First-principles data

| crystal | symmetry | case | functional | remark | result | measured |
|---|---|---|---|---|---|---|
| K₂ZnSn₂Se₆ | P4/ncc, No. 130 | - | r2SCAN+D3 | - | calculated energy gap 1.91 eV | K2ZnSn2Se6 (tetragonal): band gap = 1.71 eV |
| UB2 | P6/mmm | - | rev-vdW-DF2 | - | formation energy from the elements -0.60 eV/atom | formation enthalpy = -39.3 kcal/mol (298 K) |
| Pb₂MnO₄ | P-42₁c, No. 114 | - | DFT-PBE | in its own antiferromagnetic order | total magnetic moment per atom 0.00 μB/atom | - |
| caesium silver bismuth chloride double perovskite | - | r2SCAN+rVV10 optimized structure | DD-r2SCANH with spin-orbit coupling | - | calculated energy gap 3.20 eV | band gap = 2.77 eV (double perovskite) |
| CoSb2O6 | P42/mnm | - | optB88-vdW | - | volume 11.6 Å³ per atom | volume = 11.14 Å³/atom (diffraction) |
| zinc-blende CdTe | F-43m | - | SCAN | - | volume 34.8 Å³ per atom | volume = 34.01 Å³/atom (diffraction) |
| Cs₂AgF₄ | Cmce, No. 64 | - | PBE+D3 | - | calculated smallest direct gap 0.54 eV | - |
| perovskite samarium scandium oxide | - | - | DFT-r2SCAN | - | volume 12.7 Å³ per atom | volume = 12.70 Å³/atom (diffraction) |
| Cu2Sb | P4/nmm | - | DFT-PBE | - | volume 16.7 Å³ per atom | volume = 16.28 Å³/atom (diffraction) |
| 2H-stannic sulfide | P-3m1, No. 164 | - | rVV10 | - | elastic stiffness constant C33 33.3 GPa; elastic stiffness constant C44 10.2 GPa; elastic stiffness constant C66 41.2 GPa | C33 = 39 GPa (2H (also labelled 1T), trigonal berndtite, single crystal, 295 K, rho*v_L^2 from time-domain Brillouin scattering velocity) |
| cubic spinel trigermanium tetranitride | - | - | optB86b-vdW | - | isotropic modulus of rigidity 163 GPa; Young's modulus (isotropic average) 393 GPa; ν_iso 0.205; elastic stiffness constant C11 362 GPa; elastic stiffness constant C12 152 GPa; elastic stiffness constant C13 152 GPa | shear modulus = 141 GPa (γ, spinel, nanoindentation) |
| Sc₂Co | I4/mcm, No. 140 | - | r2SCAN+D4 | in its own antiferromagnetic order | total magnetic moment per atom 0.00 μB/atom | - |
| Li₂PbGeS₄ | I-42m, No. 121 | - | optB88-vdW | - | calculated smallest direct gap 2.27 eV | - |
| CsErZnTe₃ | Cmcm, No. 63 | - | vdW-DF-cx | - | formation energy from the elements -1.09 eV/atom | - |
| Mn₃Sn | P6₃/mmc, No. 194 | - | r2SCAN+rVV10 | - | formation energy from the elements -0.06 eV/atom | - |
| wurtzite cadmium(II) selenide | P6₃mc, No. 186 | - | LAK | - | volume 30.3 Å³ per atom | volume = 28.05 Å³/atom (diffraction) |
| monoclinic CaSi₂O₅ | - | - | r2SCAN+rVV10 | - | bulk modulus 185 GPa | bulk modulus = 178.2 GPa (single crystal, single-crystal X-ray diffraction to 5.9 GPa) |
| Cs2SnI6 | Fm-3m | - | PBE0 | - | calculated smallest direct gap 1.84 eV | - |
| spinel CdSc₂S₄ | - | - | DFT (LDA) | - | calculated smallest direct gap 0.65 eV | band gap = 2.3 eV (spinel) |
| half-Heusler LaPdBi | - | - | HSE06+D3 | - | bulk modulus 89 GPa | - |
| indium orthoniobate (InNbO₄) | P2/c, No. 13 | - | vdW-DF3-opt2 | - | elastic stiffness constant C33 272 GPa; elastic stiffness constant C44 66.9 GPa; elastic stiffness constant C66 58.4 GPa | - |
| Co2Al5 | P63/mmc | - | r2SCAN+D4 | - | cell parameter a 7.587 angstrom; lattice constant c 7.495 angstrom | a = 7.66, c = 7.59 Å (D8_11 (Co2Al5 type)) |
| Tl3CuNb2Se12 | P21/c | - | vdW-DF2 | - | cell parameter a 9.901 angstrom; unit-cell edge length b 14.016 angstrom; lattice constant c 17.944 angstrom; lattice angle β 117.01 degrees | - |
| CuSe₃Br | Pmna, No. 53 | - | PBE+D3 | - | bulk modulus 24 GPa | - |
| Bi12GeO20 | I23 | - | r2SCANh | - | volume 15.9 Å³ per atom | volume = 15.82 Å³/atom (diffraction) |
| lime (CaO) | - | - | optB88-vdW | - | elastic stiffness constant C33 228 GPa; elastic stiffness constant C44 76.9 GPa; elastic stiffness constant C66 76.9 GPa | C44 = 80.32 GPa (rock salt, 298 K, sound velocities) |
| alpha-silver orthovanadate | - | - | rev-vdW-DF2 | - | cell parameter a 10.072 angstrom; unit-cell edge length b 5.047 angstrom; lattice constant c 10.133 angstrom; lattice angle β 115.45 degrees | a = 10.176, b = 4.978, c = 10.214 Å (single crystal, 100 K, single-crystal X-ray diffraction, on the paper's own axes) |
| Cu3Au-type ScPt₃ | - | - | DFT-r2SCAN | - | cell parameter a 3.978 angstrom | a = 3.954 Å (diffraction) |
| galena (lead monosulfide) | Fm-3m, No. 225 | r2SCAN+rVV10 optimized structure | mTASK | - | calculated smallest direct gap 1.63 eV | smallest direct gap = 0.41 eV (rocksalt, 300 K) |
| Ba₂CuTeO₆ | C2/m, No. 12 | - | MS2 | in its own antiferromagnetic order | total magnetic moment per atom 0.00 μB/atom | - |
| chalcopyrite zinc germanium diphosphide | - | structure from r2SCAN relaxation | QSGW with the vertex | - | calculated smallest direct gap 2.17 eV | smallest direct gap = 2.39 eV (300 K, reflectance spectra) |
| tetragonal dimolybdenum nitride | - | - | HSEsol | - | cell parameter a 4.180 angstrom; lattice constant c 7.927 angstrom | a = 4.204 Å (β, tetragonal) |